Calculated properties

When VNbB8 in C2/m, monoclinic (at 12 GPa) is calculated with DFT-r2SCAN, the density of states within about 0.2 eV of the Fermi level is 0.292 states/eV per atom.

We ran optB88-vdW on MoTiN in P4/nmm, tetragonal and found that its density of states within about 0.2 eV of the Fermi level is 0.620 states/eV per atom.

When InCu2AgSe4 in I-42m, tetragonal (on the lattice of AgCd2InSe4) is calculated with DFT-HSE06, the density of states within about 0.2 eV of the Fermi level is 0.754 states/eV per atom.

We ran HSEsol on TiCu2Sn in P4/mmm (on the lattice of TiCu2Ge) and found that its density of states within about 0.2 eV of the Fermi level is 0.307 states/eV per atom and its mean Fermi velocity is 5.986 10⁵ m/s.

When TiWRuC in P-6m2 is calculated with WC, the density of states within about 0.2 eV of the Fermi level is 0.529 states/eV per atom.

When FeSi in Pm-3m (-2% biaxial strain in the (110) plane) is calculated with HSE12s (remark: doubtful: the average over energy may be far from the value at the Fermi level itself, and can even change the other way), the density of states within about 0.2 eV of the Fermi level is 0.040 states/eV per atom.

We ran r2SCAN-L on HfGe in Cmcm, orthorhombic and found that its density of states within about 0.2 eV of the Fermi level is 0.373 states/eV per atom and its energy relative to the Fm-3m structure is 48.51 meV/atom.

When Fe3Ge in Fm-3m (+3% biaxial strain in the (110) plane) is calculated with r2SCAN+rVV10, the density of states within about 0.2 eV of the Fermi level is 0.681 states/eV per atom, the mean Fermi velocity is 3.889 10⁵ m/s, the spin polarisation near the Fermi level is -47.15 % and the largest spin moment on one atom is 2.713 μB. Experimentally, unstrained Fe3Ge (Pm-3m) has an ordered moment of 2.2 μB (for Fe, magnetization and Mossbauer spectroscopy).

We ran DFT-PBEsol on AlRh7 in Fm-3m, cubic and found that its density of states within about 0.2 eV of the Fermi level is 0.955 states/eV per atom, its shear modulus (Hill average) is 152.6 GPa, its Young's modulus (Hill average) is 386.1 GPa, its elastic constant C11 is 412.2 GPa, its elastic constant C12 is 204.3 GPa and its elastic constant C44 is 197.4 GPa.

When Zn5Pt3 in Cmmm, orthorhombic is calculated with r2SCAN+SOC, the density of states within about 0.2 eV of the Fermi level is 0.242 states/eV per atom.

We ran HSEsol on Mo3Ir in Pm-3n (at 2.5 GPa) and found that its density of states within about 0.2 eV of the Fermi level is 0.797 states/eV per atom.

When Fe5Hf in F-43m, cubic (at 2.5 GPa) is calculated with optPBE-vdW, the density of states within about 0.2 eV of the Fermi level is 0.857 states/eV per atom, the spin polarisation near the Fermi level is -23.43 % and the largest spin moment on one atom is 2.787 μB.

When TaPt2 in Cmcm is calculated with optB86b-vdW, the density of states within about 0.2 eV of the Fermi level is 0.409 states/eV per atom.

When Pt3Zr5 in P-4m2, tetragonal is calculated with DFT-PBEsol, the density of states within about 0.2 eV of the Fermi level is 0.749 states/eV per atom, the shear modulus (Hill average) is 62.28 GPa, the Young's modulus (Hill average) is 165.7 GPa, the elastic constant C11 is 265.1 GPa, the elastic constant C12 is 102.3 GPa and the elastic constant C13 is 102.8 GPa.

When Lu2SbO2 in I4/mmm, tetragonal (on the lattice of La2SbO2) is calculated with OFR2, the density of states within about 0.2 eV of the Fermi level is 0.149 states/eV per atom.

We ran DFT (LDA) on ZrYTe in P4/nmm, tetragonal and found that its density of states within about 0.2 eV of the Fermi level is 0.545 states/eV per atom.

When InBPAs in Pmm2 is calculated with DFT (LDA), the density of states within about 0.2 eV of the Fermi level is 0.237 states/eV per atom.

We ran DFT-r2SCAN on ZnNiBaAs2 in I-4m2, tetragonal and found that its density of states within about 0.2 eV of the Fermi level is 0.596 states/eV per atom, its Drude plasma energy (mean over directions) is 3.771 eV, its Drude plasma energy (in the basal plane) is 4.125 eV, its Drude plasma energy (along c) is 2.938 eV, its resistivity times mean free path, ρλ (mean over directions) is 15.21 10⁻¹⁶ Ω m² and its resistivity times mean free path, ρλ (in the basal plane) is 12.55 10⁻¹⁶ Ω m².

We ran PBEsol+SOC on MnKSe2 in I-4m2, tetragonal and found that its density of states within about 0.2 eV of the Fermi level is 0.400 states/eV per atom, its largest spin moment on one atom is 3.666 μB and its largest orbital moment on one atom, in size is 0.036 μB.

We ran BEEF-vdW on InCaGe in P3m1, trigonal (on the lattice of BaInGe) and found that its density of states within about 0.2 eV of the Fermi level is 0.563 states/eV per atom and its mean Fermi velocity is 4.776 10⁵ m/s.

When LaMg in P4/nmm, tetragonal is calculated with DFT (LDA), the density of states within about 0.2 eV of the Fermi level is 1.165 states/eV per atom.

When TiReSSe3 in P3m1 is calculated with SCAN, the density of states within about 0.2 eV of the Fermi level is 0.526 states/eV per atom, the spin polarisation near the Fermi level is 55.78 % and the largest spin moment on one atom is 0.468 μB.

When Cd2SSe in I41/amd, tetragonal (at 2 GPa) is calculated with DFT-PBEsol, the density of states within about 0.2 eV of the Fermi level is 0.222 states/eV per atom.

When Al5P2As2Bi in R3m, rhombohedral (-1% biaxial strain in the (0001) plane) is calculated with MS0, the density of states within about 0.2 eV of the Fermi level is 0.054 states/eV per atom.

When CoMgGe in P4/nmm, tetragonal (+1.5% biaxial strain in the (001) plane, other dimensions held) is calculated with DFT-PBEsol, the density of states within about 0.2 eV of the Fermi level is 0.683 states/eV per atom, the energy relative to the unstrained cell is 4.999 meV/atom and the mean in-plane stress, positive in tension is 3.212 GPa.

We ran DFT-HSE06 on TaCoRh2 in P4/mmm and found that its density of states within about 0.2 eV of the Fermi level is 0.344 states/eV per atom, its mean Fermi velocity is 5.814 10⁵ m/s, its shear modulus (Hill average) is 166.9 GPa, its Young's modulus (Hill average) is 419.2 GPa, its elastic constant C11 is 447.0 GPa and its elastic constant C12 is 190.0 GPa.

When ScZrLa2Ge2 in Immm, orthorhombic (at 2 GPa) is calculated with vdW-DF2, the density of states within about 0.2 eV of the Fermi level is 1.363 states/eV per atom.

When NbTi3C2N2 in Cmmm, orthorhombic is calculated with r2SCAN+SOC, the density of states within about 0.2 eV of the Fermi level is 0.355 states/eV per atom.

When VHfSi in P4/nmm, tetragonal is calculated with WC, the density of states within about 0.2 eV of the Fermi level is 0.451 states/eV per atom.

We ran DFT-r2SCAN on CrTa5 in P-3m1, trigonal and found that its density of states within about 0.2 eV of the Fermi level is 1.107 states/eV per atom.

We ran DFT-PBEsol on Sr2ScRuO6 in Fm-3m (on the lattice of Ba2ScRuO6) and found that its density of states within about 0.2 eV of the Fermi level is 0.275 states/eV per atom, its spin polarisation near the Fermi level is 29.14 % and its largest spin moment on one atom is 1.484 μB. In the lab, unstrained Sr2ScRuO6 (P21/c) shows an ordered moment of 1.97 μB (for Ru, 3 K, neutron powder diffraction).

We ran r2SCAN-L on Ti4GePN2 in P-6m2, hexagonal (on the lattice of V4GePN2) and found that its density of states within about 0.2 eV of the Fermi level is 0.443 states/eV per atom.